## La4SbTe7 (space group P-4m2), I substituting for Te (site 2 of 5), 1 in 14
r2SCAN results
average DOS within approximately ±0.4 eV of the Fermi level: 0.186 states/eV per atom

## stannite Cu2HgGeS4 (space group I-42m), Si substituting for Hg, 1 in 4
r2SCAN+D3(BJ) results
remark: doubtful: the moment doesn't fit the electron count, so bands are partly filled on this k-mesh
net spin magnetisation per cell: 0.667 μB
maximum local spin moment: 0.065 μB

## ordered Zr₀.₅Ti₁.₅Mn (space group P4/mmm, No. 123), vanadium incorporated on the Mn sublattice, 1/8 substitution
PBEsol results
average DOS within approximately ±0.4 eV of the Fermi level: 1.209 states/eV per atom
degree of spin polarisation around E_F: -1.79 %
net spin magnetisation per cell: 2.075 μB
maximum local spin moment: 1.278 μB

## TaPd2Zn, (110) film, about 8 Å thick, with Pt for the outermost Pd
PBEsol results
WF: 4.89 eV

## Ti3W2Zn (space group P4/mmm)
PBEsol results
bulk modulus B_0: 163 GPa

## Ti₃Ni₂ (space group P4/mmm, No. 123)
PET-OMat-S (machine-learned potential) results
bulk modulus B_0: 138 GPa

## CaIrO3-type magnesium metagermanate, point defect Ru_Ge, 1/6 substitution
AK13 results
remark: doubtful: differences from other cells or methods may come from unequal k-meshes, smearings or other settings
maximum local spin moment: 1.520 μB

## GaB₂P₂Sb(112̄0) surface (space group P3m1, No. 156), t_film = 3.6 Å
HSE06 results
calculated energy band gap: 1.99 eV

## Ti2CO (space group I41/amd)
OFR2 results
average DOS within approximately ±0.4 eV of the Fermi level: 0.390 states/eV per atom

## Ti₃Pt₃Ge₂Si (space group Imm2, No. 44)
r2SCAN+rVV10 results
calculated width of the largest electronic gap close to E_F: 1.105 eV
calculated HOMO-LUMO gap: 1.105 eV

## MgIrPtZn (space group F4̄3m, No. 216)
HSEsol results
average DOS within approximately ±0.4 eV of the Fermi level: 0.232 states/eV per atom

## ordered Hf₀.₅Ti₀.₅O₂ (space group I4₁md, No. 109)
PBEsol results
formation energy from the elements: -3.28 eV per atom
experiment: HfTiO4 (orthorhombic alpha-PbO2 type, disordered, Pbcn): formation enthalpy -2034 kJ/mol (powder, 298 K, oxide-melt solution calorimetry with tabulated oxide enthalpies)

## MgYNi₂Si₂(112̄0) surface (space group P3̄m1, No. 164), t_film = 8.1 Å
HSE06 results
WF: 4.24 eV

## Cs₂VF₄(100) surface (space group I4/mmm, No. 139), t_film = 8.5 Å
HSE06 results
remark: not the ground state
ionization energy: 2.60 eV

## Ba6PtS5 (space group C2/m), (010) surface, 20.1 Å film
HSE12s+SOC results
ionization energy: 4.51 eV

## CsVN2 (space group Fd-3m), Nb substituting for V, 1 in 8
PBEsol results
ΔE_sub: 0.01 eV

## SrRu₂IrGa₄ (space group R3̄m, No. 166), point defect Ru_Sr (q = 0), calculated in a cell of 32 atoms
PBEsol results
average DOS within approximately ±0.4 eV of the Fermi level: 0.643 states/eV per atom

## Y₃Au₂Al (space group P4/mmm, No. 123), point defect Bᵢ (q = 0), calculated in a cell of 24 atoms
r2SCAN results
largest displacement of a host atom: 0.265 Å

## BaMgSi(010) surface (space group Pnma, No. 62), t_film = 9.5 Å
rMS-RPBEl results
calculated minimum direct energy gap: 0.461 eV

## NiSiP2 (space group P3m1)
v2-sregTM results
average DOS within approximately ±0.4 eV of the Fermi level: 0.374 states/eV per atom

## Zr₅MoRh₄ (space group P4/mmm, No. 123)
PET-OMAD-S (machine-learned potential) results
remark: without LO-TO splitting
highest optical phonon frequency at Γ: 241 1/cm

## K₂PdF₆ (potassium hexafluoropalladate(IV)) (space group P3̄m1, No. 164), point defect Va_F (q = 0), calculated in a cell of 27 atoms
MGGAC results
net spin magnetisation per cell: 0.998 μB
maximum local spin moment: 0.723 μB

## Zr₃AlC₂ MAX phase, point defect Ti_Zr (3-fold site), 1/24 substitution
PBEsol results
ΔE_sub: 0.14 eV

## LaPdAg₂In₄(101̄0) surface (space group R3̄m, No. 166), t_film = 5.4 Å
r2SCAN results
average distance from each atom to its closest neighbor: 2.874 Å
distance between the top and bottom atomic planes of the slab: 5.150 Å
minimum distance between any two atoms: 2.731 Å

## Au₃In₂Sb (space group Cmcm, No. 63)
PET-OMat-S (machine-learned potential) results
cell volume per atom: 23.6 Å3/atom

## Ca₄O₃F₂ (space group C2/m, No. 12), point defect N_O (6-fold site), 1/9 substitution
MACE-MPA-0 (machine-learned potential) results
ΔE_sub: 5.39 eV

## Pd5Al2 (space group C2/c), (001) surface, 7.1 Å film
PET-MAD-S 1.6 (machine-learned potential) results
E_surf: 1.71 J/m^2

## Ba2Nb2O7 (space group P21), Sc substituting for Ba (12-fold site), 1 in 8
PBEsol results
remark: doubtful: it relaxed to a cell whose proportions differ from the given one's by over 8%
calculated width of the largest electronic gap close to E_F: 2.400 eV
calculated HOMO-LUMO gap: 0.000 eV

## B₂AsP (space group P4̄m2, No. 115)
QSGW results
calculated energy band gap: 1.92 eV

## ZrZn₃ (space group Pm3̄m, No. 221), point defect Zn_Zr (q = 0), zirconium-rich, 32 atoms/cell
r2SCAN results
energy of formation: 2.34 eV

## HfZr₂S₆ (space group P3̄1m, No. 162), atomically thin sheet, 3L
HSEsol results
CBM depth below vacuum: 5.18 eV

## Sr2PbO4-type cadmium stannate, point defect Se_O (5-fold site), 1/16 substitution
SevenNet-0+D3(BJ) (machine-learned potential) results
ΔE_sub: 2.82 eV